When AlGaInAs3 (P3m1) is calculated with DFT (PBEsol), the elastic constant C33 is 130.4 GPa, the elastic constant C44 is 30.83 GPa, the Poisson's ratio (Hill average) is 0.270, the Vickers hardness (empirical estimate) is 5.297 GPa, the longitudinal speed of sound in a polycrystal is 4.761 km/s and the transverse speed of sound in a polycrystal is 2.671 km/s.
We ran DFT (PBEsol) on Al3InN4 (I4/mmm) and found that its elastic constant C33 is 415.4 GPa, its elastic constant C44 is 221.2 GPa, its Poisson's ratio (Hill average) is 0.213, its longitudinal speed of sound in a polycrystal is 9.118 km/s, its transverse speed of sound in a polycrystal is 5.505 km/s and its elastic Debye temperature is 854.9 K.
When GeSi2 (I-4m2) is calculated with DFT (PBEsol), the elastic constant C33 is 144.2 GPa, the elastic constant C44 is 71.36 GPa, the Poisson's ratio (Hill average) is 0.220, the Vickers hardness (empirical estimate) is 8.902 GPa, the longitudinal speed of sound in a polycrystal is 6.927 km/s and the transverse speed of sound in a polycrystal is 4.151 km/s.
We ran r²SCAN+rVV10 on ordered W0.5Mo0.5Se2 (P-6m2) and found that its elastic constant C33 is 47.33 GPa, its elastic constant C44 is 15.74 GPa and its Poisson's ratio (Hill average) is 0.211.
We ran DFT (PBE) on AlBiLuScO6 (R3) and found that its elastic constant C33 is 190.5 GPa, its elastic constant C44 is 65.39 GPa, its Poisson's ratio (Hill average) is 0.302, its longitudinal speed of sound in a polycrystal is 5.684 km/s, its transverse speed of sound in a polycrystal is 3.029 km/s and its elastic Debye temperature is 434.3 K.
We ran PBE+D3(BJ) on Al4Te2SeS (P3m1) (on the lattice of Ga4Te2SeS) and found that its elastic constant C33 is 42.30 GPa, its elastic constant C44 is 13.51 GPa and its Poisson's ratio (Hill average) is 0.255.
When C3Si (P-4m2) is calculated with DFT (PBEsol), the elastic constant C33 is 680.8 GPa and the elastic constant C44 is 308.8 GPa.
When Cu2NiPbS4 (I-4) is calculated with DFT (PBEsol), the elastic constant C33 is 83.48 GPa, the elastic constant C44 is 18.90 GPa, the Poisson's ratio (Hill average) is 0.410, the longitudinal speed of sound in a polycrystal is 4.188 km/s, the transverse speed of sound in a polycrystal is 1.638 km/s and the elastic Debye temperature is 205.8 K.
Experimentally, Se (P3121) has a C33 of 83.6 GPa (single crystal), a C44 of 14.9 GPa (hexagonal, single crystal, 300 K) and a Poisson's ratio of 0.27. When Se (P3121) is calculated with PBE+D3(BJ), the elastic constant C33 is 98.60 GPa, the elastic constant C44 is 37.23 GPa and the Poisson's ratio (Hill average) is 0.220.
In experiments on Ga0.5Al0.5Sb (alloy, F-43m), the Knoop hardness is 335 kgf/mm², or 3.29 GPa (polycrystal). We ran DFT (r2SCAN) on ordered Ga0.5Al0.5Sb (P3m1) and found that its elastic constant C33 is 120.4 GPa, its elastic constant C44 is 26.64 GPa, its Poisson's ratio (Hill average) is 0.247, its Vickers hardness (empirical estimate) is 4.993 GPa, its longitudinal speed of sound in a polycrystal is 4.509 km/s and its transverse speed of sound in a polycrystal is 2.613 km/s.
When Y2LiSi2 (P4/mbm) is calculated with DFT (PBE), the elastic constant C33 is 122.3 GPa, the elastic constant C44 is 68.88 GPa, the Poisson's ratio (Hill average) is 0.218, the longitudinal speed of sound in a polycrystal is 5.945 km/s, the transverse speed of sound in a polycrystal is 3.571 km/s and the elastic Debye temperature is 423.5 K.
In experiments on unstrained GaAs (F-43m), the Poisson's ratio is 0.25, the longitudinal speed of sound is 5.24 km/s, the transverse speed of sound is 3.35 km/s (300 K) and the Debye temperature is 345 K (calorimetric, low-temperature T^3 limit of the heat capacity). We ran PBE+D3 on wurtzite GaAs (P63mc) (on the lattice of AlAs) and found that its elastic constant C33 is 157.8 GPa, its elastic constant C44 is 32.47 GPa, its Poisson's ratio (Hill average) is 0.261, its longitudinal speed of sound in a polycrystal is 4.915 km/s, its transverse speed of sound in a polycrystal is 2.795 km/s and its elastic Debye temperature is 324.4 K.
When ThSb2 (P4/nmm) is calculated with DFT (r2SCAN), the elastic constant C33 is 111.8 GPa, the elastic constant C44 is 24.36 GPa, the Poisson's ratio (Hill average) is 0.305, the longitudinal speed of sound in a polycrystal is 3.741 km/s, the transverse speed of sound in a polycrystal is 1.980 km/s and the elastic Debye temperature is 212.4 K.
Experiment gives NbSe2 (P63/mmc) a C33 of 52 GPa and a C44 of 19 GPa. We ran r²SCAN+D3(BJ) on 2H-NbSe2 and found that its elastic constant C33 is 48.75 GPa, its elastic constant C44 is 7.30 GPa and its Poisson's ratio (Hill average) is 0.287.
When BAlP2 (P3m1) is calculated with DFT (PBEsol), the elastic constant C33 is 303.4 GPa and the elastic constant C44 is 54.29 GPa.
We ran DFT (r2SCAN) on CsBa2AsBr2 (P-6m2) and found that its elastic constant C33 is 41.45 GPa and its elastic constant C44 is 11.66 GPa.
When ordered AlP0.5As0.5 (P3m1) is calculated with DFT-LDA, the elastic constant C33 is 159.5 GPa, the elastic constant C44 is 38.77 GPa, the Poisson's ratio (Hill average) is 0.273, the Vickers hardness (empirical estimate) is 6.663 GPa, the longitudinal speed of sound in a polycrystal is 6.710 km/s and the transverse speed of sound in a polycrystal is 3.750 km/s.
When BTaO4 (I41/amd) is calculated with DFT (PBEsol), the elastic constant C33 is 647.9 GPa, the elastic constant C44 is 162.7 GPa, the Poisson's ratio (Hill average) is 0.262, the longitudinal speed of sound in a polycrystal is 7.984 km/s, the transverse speed of sound in a polycrystal is 4.536 km/s and the elastic Debye temperature is 726.4 K.
When GeS (R3m) is calculated with RPBE (remark: doubtful: it relaxed to a cell whose proportions differ from the given one's by over 8%), the elastic constant C33 is 10.34 GPa, the elastic constant C44 is 21.19 GPa, the Poisson's ratio (Hill average) is 0.217, the longitudinal speed of sound in a polycrystal is 3.227 km/s, the transverse speed of sound in a polycrystal is 1.940 km/s and the elastic Debye temperature is 225.7 K.
When wurtzite MgTe (P63mc) is calculated with DFT (PBE), the elastic constant C33 is 59.63 GPa, the elastic constant C44 is 11.74 GPa, the Poisson's ratio (Hill average) is 0.355, the longitudinal speed of sound in a polycrystal is 3.799 km/s, the transverse speed of sound in a polycrystal is 1.802 km/s and the elastic Debye temperature is 185.2 K.
When HfSSe (P3m1) is calculated with rev-vdW-DF2, the elastic constant C33 is 38.63 GPa and the elastic constant C44 is 11.12 GPa.
We ran DFT (r2SCAN) on D022 Al3Ta (I4/mmm) and found that its elastic constant C33 is 302.0 GPa, its elastic constant C44 is 117.1 GPa, its Poisson's ratio (Hill average) is 0.182, its longitudinal speed of sound in a polycrystal is 6.546 km/s, its transverse speed of sound in a polycrystal is 4.081 km/s and its elastic Debye temperature is 535.6 K.
When InSc2YN4 (R-3m) is calculated with DFT (r2SCAN), the elastic constant C33 is 382.3 GPa, the elastic constant C44 is 108.5 GPa, the Poisson's ratio (Hill average) is 0.236, the longitudinal speed of sound in a polycrystal is 7.859 km/s, the transverse speed of sound in a polycrystal is 4.621 km/s and the elastic Debye temperature is 656.1 K.
When Ca2BiCl (P3m1) is calculated with DFT-LDA, the elastic constant C33 is 52.35 GPa, the elastic constant C44 is 5.92 GPa, the Poisson's ratio (Hill average) is 0.357, the longitudinal speed of sound in a polycrystal is 3.317 km/s, the transverse speed of sound in a polycrystal is 1.564 km/s and the elastic Debye temperature is 163.7 K.